Calculated properties

At the DFT-PBEsol level, an atomically thin sheet of HfTiS<sub>2</sub>Se<sub>2</sub> [P2/m] (1-layer slab) (remark: doubtful) shows a DOS within ~0.2 eV of E<sub>F</sub> of 0.116 states/eV per atom.
At the DFT-PBE level, Cs2SnI6 [Fm-3m] shows a lattice parameter along the a axis of 12.04 Å. In experiments on it, a = 11.653 Å (powder, diffraction).
At the MACE-MPA-0 (machine-learned potential) level, Ge substituting for Si (next to 4 Mo, 2 Si and 4 W) in W2Mo3Si3 [C2/c] (1 in 12) shows a substitution energy of 1.15 eV.
According to optB88-vdW, a v<sub>Br</sub> (q = 0) center in VBrCl [Cm] (36-atom supercell, elemental reference states) (remark: doubtful: it includes the strain energy of another functional's geometry) has an E<sub>form</sub> of 3.96 eV.
At the DFT-PBEsol level, an In<sub>Si</sub> center (site 2 of 2) in HfZrSi<sub>2</sub>O<sub>8</sub> [I-4m2] (sublattice concentration 1/6) (remark: doubtful: the moment doesn't fit the electron count, so bands are partly filled on this k-mesh) shows a calculated maximum bandgap in the neighbourhood of the Fermi energy of 4.475 eV and a calculated energy separation between the highest filled and lowest empty states of 0.000 eV.
At the EAM (force field) level, the (001) facet of Ni<sub>3</sub>Al<sub>4</sub> [C2/m] (t<sub>film</sub> = 9.1 Å) shows a γ<sub>surf</sub> of 1.64 J/m².
According to rev-vdW-DF2, a W<sub>Se</sub> (q = 0) center in ordered WS<sub>1.5</sub>Se<sub>0.5</sub> [P3m1] (24-atom simulation cell) has a total spin moment per cell of 2.001 μ_B and a largest atomic spin magnetic moment of 1.235 μ_B.
According to PBE+D3, the (11-20) facet of ordered Sn<sub>0.25</sub>Si<sub>0.25</sub>Ge<sub>0.5</sub> [R3m] (8.2 Å film with H-terminated surfaces) has an ionization potential of 4.53 eV.